DFT results

MgZnSc4O8 (space group F-43m) (+2.4% uniaxial strain along [001], other dimensions held) was studied in GLLB-SC (remark: doubtful), where its hole effective mass (harmonic mean over directions) equals 1.332 m_0. Nb<sub>3</sub>V<sub>2</sub>N<sub>5</sub> (space group #12) was studied in PBE (remark: not the ground state), where its D<sub>calc</sub> equals 7.428 g/cm^3, its mean nearest-neighbor separation equals 2.107 angstrom, its a equals 9.664 angstrom, its lattice constant b equals 4.313 angstrom, its unit-cell parameter c equals 6.815 angstrom and its β angle of the conventional unit cell equals 134.8 °. La<sub>2</sub>NiO<sub>4</sub> (space group #69) was studied in HSEsol, where its computed band gap equals 2.49 eV. Measurements on La2NiO4 (Cmce) find an optical gap of 4.0 eV (for charge-transfer excitations, at an unstated temperature). Within PET-OMat-S (machine-learned potential), Hf<sub>2</sub>Si<sub>3</sub>C<sub>5</sub> (space group #160) (+3% biaxial strain in the (0001) plane) is found to have a mean atomic volume of 13.3 Å³ per atom. Within PBE, Dy<sub>2</sub>Co<sub>5</sub>Al<sub>12</sub> (space group #166) is found to have an enthalpy of formation of -0.41 eV per atom. Within r2SCAN, Li<sub>4</sub>FeTe<sub>3</sub>O<sub>12</sub> (space group #3) is found to have a net spin moment of 0.20 μB per atom. SiSn (space group R3m) was studied in rVV10, where its mean atomic volume equals 28.1 Å³ per atom. rock-salt RbBr (at 3 GPa) was studied in LDA, where its hole effective mass (harmonic mean over directions) equals 1.051 m_0. Within r2SCAN, BaSe<sub>3</sub> (space group #113) (+1.5% biaxial strain in the (001) plane) (remark: without LO-TO splitting) is found to have a highest-frequency Γ mode without LO–TO splitting of 250 cm⁻¹. Within PET-OMat-S (machine-learned potential), Tl<sub>3</sub>AsS<sub>3</sub> (space group #160) (-1% biaxial strain in the (11-20) plane) is found to have a mean atomic volume of 28.9 Å³ per atom. When unstrained Tl3AsS3 (R3m) is measured, the volume is 26.41 Å³/atom (diffraction). TiVO4 (space group I-4m2) was studied in PBE, where its D(E) averaged from about 0.2 eV below to about 0.2 eV above E<sub>F</sub> equals 0.548 states/eV per atom, its spin polarisation near the Fermi level equals 95.14 % and its largest local magnetic moment (spin contribution) equals 0.784 Bohr magnetons. Zr3Ti5Si8 (space group Pmm2) (at 6 GPa) was studied in r2SCAN, where its D(E) averaged from about 0.4 eV below to about 0.4 eV above E<sub>F</sub> equals 0.503 states/eV per atom. hcp Y (+1.5% uniaxial strain along [11-20]) was studied in PET-OMat-S (machine-learned potential), where its frequency of the lowest Γ-point optical mode (negative values denote imaginary frequencies) equals 78.55 cm⁻¹. ordered Hf<sub>0.75</sub>Zr<sub>0.25</sub>S<sub>1.75</sub>Se<sub>0.25</sub> (space group #8) (+2.4% uniaxial strain along [010]) was studied in PET-OMat-S+D3(BJ) (machine-learned potential), where its strain energy equals 4.823 meV atom⁻¹ and its uniaxial stress (tension positive) equals 2.889 GPa. ordered Cs<sub>0.5</sub>Rb<sub>0.5</sub>H (space group #166) was studied in PBE+D3 (remark: without LO-TO splitting), where its highest-frequency Γ mode without LO–TO splitting equals 711 cm⁻¹. Within PET-OMat-S+D3(BJ) (machine-learned potential), ordered W<sub>0.25</sub>Mo<sub>0.75</sub>S<sub>2</sub> (space group #187) (+1.5% uniaxial strain along [11-20]) is found to have a strain energy of 2.278 meV atom⁻¹ and a uniaxial stress (tension positive) of 2.806 GPa. Within LDA, BP (space group #187) (-1% biaxial strain in the (0001) plane) is found to have an average electron effective mass of 0.29 m_0. In the lab, unstrained BP (zincblende, F-43m) shows an electron mass of 0.67 m_e (300 K). In2AgSn (space group P4/mmm) (on the lattice of In2CuSn) was studied in WC, where its D(E) averaged from about 0.2 eV below to about 0.2 eV above E<sub>F</sub> equals 0.386 states/eV per atom and its average band velocity magnitude at E<sub>F</sub> equals 8.314 10⁵ m/s. Pb2SnCd2Te5 (space group R3m) was studied in TPSS, where its enthalpy of formation equals -0.34 eV per atom. CaLaAuSi3 (space group Amm2, no. 38) ((001) plane strained biaxially by -1.5%) was studied in LDA, where its mean atomic volume equals 20.5 Å³ per atom. Within Stillinger-Weber (force field), ordered Hg<sub>0.5</sub>Zn<sub>0.5</sub>Te (space group #115) (-0.75% uniaxial strain along [110]) (remark: without LO-TO splitting) is found to have a highest-frequency Γ mode without LO–TO splitting of 261 cm⁻¹. ordered SrHf<sub>0.5</sub>Zr<sub>0.5</sub>O<sub>3</sub> (space group #87) (-1% biaxial strain in the (001) plane) was studied in HSE06@PBE, where its computed minimum direct band gap equals 5.765 eV. PdAuGe<sub>2</sub> (space group #31) was studied in PET-OMat-S (machine-learned potential), where its frequency of the lowest Γ-point optical mode (negative values denote imaginary frequencies) equals 40.92 cm⁻¹. A sheet of NbMoTe<sub>4</sub> (+1% biaxial strain in its plane) was studied in PBE, where its mean nearest-neighbor separation equals 2.786 angstrom, its thickness t measured between outermost atomic centres equals 4.239 angstrom, its shortest Mo–X distance (X in the first shell) equals 2.729 angstrom and its distance from molybdenum to the furthest atom in its first coordination sphere equals 2.960 angstrom. ScPO<sub>4</sub> (space group #82) was studied in revPBE+D3(BJ)-ATM, where its enthalpy of formation equals -2.67 eV per atom. ordered W<sub>0.5</sub>Mo<sub>0.5</sub>S<sub>1.5</sub>Te<sub>0.5</sub> (space group #156) was studied in LDA (remark: doubtful: it includes the strain energy of another functional's geometry), where its enthalpy of formation equals -0.82 eV per atom. AsSbI<sub>6</sub> (space group #146) was studied in PBE+D3(BJ), where its enthalpy of formation equals -0.59 eV per atom. Within PBEsol, Y<sub>3</sub>Ge<sub>6</sub>N<sub>11</sub> (space group #100) (+1.5% biaxial strain in the (001) plane, other dimensions held) is found to have an average in-plane stress (tensile positive) of 3.164 GPa. ordered Ge<sub>0.5</sub>Sn<sub>0.5</sub>O (space group #129) was studied in rev-vdW-DF2, where its mean atomic volume equals 16.1 Å³ per atom. Within PBEsol, Nb4AsP3 (space group C2) (+2.4% biaxial strain in the (001) plane) is found to have a D(E) averaged from about 0.2 eV below to about 0.2 eV above E<sub>F</sub> of 0.143 states/eV per atom, a strain energy of 23.32 meV atom⁻¹ and an average in-plane stress (tensile positive) of 9.524 GPa. Within PW91, Hg2AsBr (space group R3m) is found to have a D(E) averaged from about 0.2 eV below to about 0.2 eV above E<sub>F</sub> of 0.106 states/eV per atom. ordered Sc<sub>0.4</sub>In<sub>0.2</sub>Ga<sub>0.4</sub>N (space group #160) was studied in PET-OMat-S (machine-learned potential), where its mean atomic volume equals 11.1 Å³ per atom.